When Pb2ZnSSe2 [P-3m1] is calculated with PBEsol, the density of states within about 0.2 eV of the Fermi energy is 0.019 states/eV per atom, the polycrystalline shear modulus in the Voigt-Reuss-Hill approximation is 18.02 GPa, the Young's modulus E in the Hill approximation is 49.41 GPa, the elastic modulus C11 is 80.05 GPa, the elastic modulus C12 is 57.06 GPa and the elastic modulus C13 is 50.82 GPa. When Ruddlesden-Popper Ba2SnO4 [I4/mmm] is calculated with GW (G₀W₀@HSE06), the calculated minimum direct energy gap is 5.339 eV. When CSi3 [No. 8] is calculated with HSE06, the volume per atom is 14.5 Å³ per atom. We ran PBEsol on Rb4HICl2 [Cmmm] and found that its Debye temperature derived from elastic moduli is 151.3 K. When lanthanum diselenide (LaSe2) [No. 71] (+2.25% biaxial strain parallel to (010)) is calculated with vdW-DF3-opt2, the calculated minimum direct energy gap is 1.135 eV. We ran LDA on fluorite-type PtIn2 and found that its lowest zone-centre optic mode frequency (negative when imaginary) is 143.7 cm^-1. When ZnB2GeO6 [R-3] is calculated with B3LYP, the elastic modulus C33 is 227.1 GPa, the elastic modulus C44 is 47.68 GPa, the ν (Hill average) is 0.294, the polycrystalline longitudinal sound velocity is 7.658 km/s, the aggregate shear-wave velocity VS is 4.139 km/s and the Debye temperature derived from elastic moduli is 661.2 K. We ran SOGGA on Ta2V2CN [No. 156] and found that its density of states within about 0.2 eV of the Fermi energy is 0.430 states/eV per atom. We ran r²SCAN on In2Al3As3P2 [R3m] (-1% biaxial strain in the (0001) plane) and found that its lowest zone-centre optic mode frequency (negative when imaginary) is 42.99 cm^-1, its orientationally averaged electronic relative permittivity εr,∞ is 8.720 and its polarization-averaged long-wavelength refractive index is 2.953. We ran r2SCAN-L on ordered TaMoGe0.5Si0.5 [No. 99] and found that its volume per atom is 16.0 Å³ per atom. When LaAsS2 [Cm] is calculated with PBEsol, the effective mass of electrons is 0.60 m_0. We ran PBEsol on Sn7Ge4Si [P3m1] and found that its volume per atom is 29.4 Å³ per atom. We ran PBEsol on CaSe3 [Cmcm] and found that its volume per atom is 25.6 Å³ per atom. When W2Cr3Si [No. 38] is calculated with MS1, the density of states within about 0.2 eV of the Fermi energy is 0.515 states/eV per atom. We ran HSE06 on TiVSi [P4/nmm] (+2% uniaxial strain along [100]) (remark: without LO-TO splitting) and found that its highest-frequency Γ mode without LO–TO splitting is 420 cm^-1. We ran PBEsol on Fe6ZnSi [No. 123] (lattice parameters set to Fe6SnSi values) and found that its density of states within about 0.2 eV of the Fermi energy is 0.889 states/eV per atom, its spin polarisation of the electronic states near the Fermi level is -43.53 % and its largest local spin magnetic moment μ_spin is 2.502 μ_B. We ran r²SCAN on Zn2GaAl2 [No. 10] (lattice parameters set to Mg2GaAl2 values) and found that its average nearest-neighbour interatomic distance is 2.714 angstrom and its average nearest-neighbor distance at the 13-coordinate Zn site is 3.038 angstrom. When FrLi3S2 [No. 164] (-1% biaxial strain parallel to (10-10)) is calculated with r2SCAN+D4+SOC, the calculated Eg is 2.92 eV. We ran PET-OMat-S (machine-learned potential) on Al4N3As [No. 25] and found that its volume per atom is 12.9 Å³ per atom. We ran r²SCAN on Ca2FeCo3Si4 [No. 21] and found that its ΔHf is -0.49 eV/atom. We ran HSEsol on Rh2In2Sn [No. 164] and found that its density of states within about 0.2 eV of the Fermi energy is 0.328 states/eV per atom, its polycrystalline shear modulus in the Voigt-Reuss-Hill approximation is 61.25 GPa, its Young's modulus E in the Hill approximation is 161.8 GPa, its elastic modulus C11 is 228.6 GPa, its elastic modulus C12 is 115.6 GPa and its elastic modulus C13 is 102.7 GPa. When hexagonal zinc telluride [No. 186] (+0.75% biaxial strain parallel to (10-10)) is calculated with bond-order (force field), the volume per atom is 27.6 Å³ per atom. Experiment gives unstrained ZnTe (P63mc) a volume of 27.59 Å³/atom (diffraction). We ran PBEsol on Au8SF6 [No. 148] and found that its ΔHf is -0.37 eV/atom. We ran CAM-B3LYP on ordered Sc0.25In0.25Ga0.5N [No. 156] (3 GPa) and found that its calculated minimum direct energy gap is 5.278 eV. We ran PBEsol on WAs2 [C2/m] (+1% biaxial strain in the (001) plane) (remark: without LO-TO splitting) and found that its highest-frequency Γ mode without LO–TO splitting is 284 cm^-1. When titanium monotelluride (TiTe) [No. 109] is calculated with PBEsol, the volume per atom is 20.5 Å³ per atom. Experiment gives TiTe (P63/mmc) a volume of 20.34 Å³/atom (diffraction). We ran MACE-MPA-0 (machine-learned potential) on HgAl4As4S [No. 160] and found that its ΔHf is -0.44 eV/atom. When Ca2MgPAs [No. 36] (+0.8% biaxial strain parallel to (010)) is calculated with HSE06, the calculated minimum direct energy gap is 2.270 eV. We ran r²SCAN on ordered In0.5Ga0.5P0.25As0.75 [No. 156] (2 GPa) (remark: without LO-TO splitting) and found that its highest-frequency Γ mode without LO–TO splitting is 340 cm^-1. When rock-salt ScN [Fm-3m] (+3% biaxial strain in the (110) plane, other dimensions held) is calculated with optB88-vdW (remark: without LO-TO splitting), the highest-frequency Γ mode without LO–TO splitting is 240 cm^-1. In experiments on ScN (Fm-3m), the highest zone-centre phonon is 340.7 cm⁻¹ (film, spectroscopic ellipsometry). We ran HSE06 on Ag2GaBO4 [I-4] (+0.75% biaxial strain in the (001) plane) and found that its lattice parameter a is 4.931 angstrom, its lattice constant c is 7.458 angstrom, its D_calc is 6.597 g/cm^3, its average nearest-neighbour interatomic distance is 1.763 angstrom, its smallest first-neighbour distance of silver is 2.363 angstrom and its first-shell Ag bond distance (max.) is 2.465 angstrom. We ran PET-OMAD-S (machine-learned potential) on Ta2NbMo3 [No. 166] and found that its volume per atom is 17.0 Å³ per atom.